Hf2N2O (I4/mmm); DFT-HSE06; calculated bandgap 3.03 eV
scandium indium yttrium nitride ScIn₂YN₄ (Pmm2, No. 25); r²SCAN50; calculated bandgap 4.52 eV
Sr-Ir-Al-Cd compound Sr₂Ir₂Al₇Cd (P2/m, No. 10); DFT-HSE06; calculated bandgap 0.00 eV
rhodium lead arsenide Rh₂PbAs (Pmc2₁, No. 26); HSE12; calculated bandgap 0.00 eV
Ca₂FeO₃Cl (P4/nmm, No. 129); DFT-r2SCAN; calculated bandgap 0.00 eV; vs expt.: optical gap 2.19 eV (from a direct-gap Tauc fit, at an unstated temperature, by optical absorption)
Cd2Pb3S3Se2 (R-3m), on the lattice of Mg2Pb3S3Se2; DFT-HSE06; calculated bandgap 1.20 eV
Nb-Cr-Ni compound Nb₆Cr₅Ni (Immm, No. 71), in the unit cell of Nb₆Mo₅Ni; HISS; calculated bandgap 0.00 eV
Ti₂ZrSiGe₅ (C2, No. 5); PBEsol+DMFT; calculated bandgap 0.00 eV